DFT results

vdW-DF-cx gives the (110) surface of Ag3CuAl3 (space group I4mm) (6.3 Å film) (remark: doubtful: it includes the strain energy of another functional's geometry) a γ_surf of 1.3 J m-2.
GGA-PBEsol gives a (101̄0)-oriented film of Cu₅Al (~8 Å thick ({11-20} of the parent hexagonal lattice), outermost Cu replaced by Ru) a WF of 4.9 eV.
optB86b-vdW+U gives V_Na[0] in orthorhombic Na₂CuAs (space group Cmcm) (supercell of 32 atoms) a calculated width of the largest electronic gap close to E_F of 1.037 eV and a calculated electronic gap between occupied and empty levels of 0.000 eV.
r2SCAN meta-GGA predicts that In_Ga in L21 MnRu₂Ga (1-in-8 replacement) (remark: not the ground state) has a density of electronic states g(E) within roughly 0.4 eV on either side of the Fermi level of 0.524 states/eV per atom, a spin polarization around the Fermi energy of 59.91 %, a cell spin magnetic moment of 17.9 μB and a maximum local spin moment of 3.181 μB.
MS1 gives the (1 0 0) surface plane of tetragonal HgZn₂Te₃ (space group I4̄m2) (6.6 Å thick film) a valence band maximum below the vacuum level of 5.1 eV.
SOGGA gives the (1 0 0) surface plane of monoclinic Pd₇Ni₅ (space group C2/m) (5.4 Å thick film) a density of electronic states g(E) within roughly 0.2 eV on either side of the Fermi level of 1.595 states/eV per atom, a spin polarization around the Fermi energy of -65.66 % and a maximum local spin moment of 0.877 μB.
BLYP gives the (100) surface of W2CoPt (space group I4/mmm) (3.8 Å film) (remark: doubtful: it includes the strain energy of another functional's geometry) a γ_surf of 1.9 J m-2.
DFT-LDA gives P_Ge (next to 2 Ge and 2 Sn) in tetragonal SnGe (space group P4̄m2) (1-in-16 replacement) a density of electronic states g(E) within roughly 0.4 eV on either side of the Fermi level of 0.136 states/eV per atom.
OFR2 predicts that the (1 0 0) surface plane of tetragonal Hf₂Ga₅ (space group P4/mbm) (14.0 Å thick film) has a WF of 3.9 eV.
GGA-PBEsol predicts that MnAgIn2SeS3 (space group Cm) has an avg. distance from Se to its 4 NNs of 2.601 Å and an avg. distance from S to its 4 NNs of 2.485 Å.
r2SCAN meta-GGA predicts that monoclinic In₃NPSb (space group Cm) has a density of electronic states g(E) within roughly 0.4 eV on either side of the Fermi level of 0.157 states/eV per atom.
DD-r²SCANH gives Bi_Ca in orthorhombic KCaCl₃ (space group Cmcm) (1-in-6 replacement) a calculated electronic gap between occupied and empty levels of 3.917 eV, a cell spin magnetic moment of 1 μB and a maximum local spin moment of 0.464 μB.
r²SCAN+rVV10 predicts that the (1 0 0) surface plane of tetragonal Cd₅S₄Se (space group I4̄) (4.6 Å thick film) has a valence band maximum below the vacuum level of 6.3 eV.
HSE06 hybrid DFT predicts that a neutral Zr vacancy (3-fold site) in Zr4InN3 (space group P63/mmc) (48-atom cell, from the pure elements) (remark: doubtful: it includes the strain energy of another functional's geometry) has an E_form of 3.3 eV.
DFT-LDA gives a neutral Zn vacancy (site 3 of 8) in Zn8SeTe7 (space group P3m1) (48-atom cell) a calculated electronic gap between occupied and empty levels of 0.000 eV.
r2SCAN meta-GGA gives hexagonal YSeF (space group P6₃/mmc) a volume of 21 Å^3/atom. When YSeF (Pnma) is measured, the volume is 21.28 Å³/atom (diffraction).